First-principles data

TiCu3 in #225 | r2SCAN | atomic volume 12.6 Å^3/atom
KZn2Cd2As3 in R-3m | SevenNet-l3i5 (machine-learned potential) | atomic volume 25.5 Å^3/atom
RbRuF6 in #166 | MACE-MPA-0 (machine-learned potential) | atomic volume 19.2 Å^3/atom
L21 MnPd2In, (001) biaxial strain, ε = +0.75% | r2SCAN | atomic volume 16.2 Å^3/atom
HfZr3Sb2 in #1 | r2SCAN | atomic volume 22.5 Å^3/atom
Mg2BeS3 in #9 | MACE-MPA-0 (machine-learned potential) | atomic volume 19.9 Å^3/atom
MgZn2SSe2 in #8 | PBEsol | atomic volume 22.4 Å^3/atom
ScSbS in #129 | r2SCAN | atomic volume 22.7 Å^3/atom
Ti3V3MoW2Co3 in #44 | SevenNet-0 (machine-learned potential) | atomic volume 13.9 Å^3/atom
CaGa2P2O7 in #155 | PBEsol | atomic volume 14.7 Å^3/atom
Ba2SeS2 in #36 | r2SCAN | atomic volume 30.6 Å^3/atom
4H-SiC in P63mc | LDA | atomic volume 10.2 Å^3/atom; vs experiment: SiC (R3m): volume = 10.33 Å³/atom (diffraction)
NaSrAs in F-43m | CAM-B3LYP | atomic volume 31.0 Å^3/atom; vs experiment: NaSrAs (P-62m): volume = 27.04 Å³/atom (diffraction)
HfTaNi4Si4 in Cmmm, at 20 GPa | r2SCAN+rVV10 | atomic volume 11.9 Å^3/atom
CsInI2 in C2/c | r2SCAN | atomic volume 52.2 Å^3/atom
Ca2NiAuN in P4/mmm | LDA | atomic volume 16.8 Å^3/atom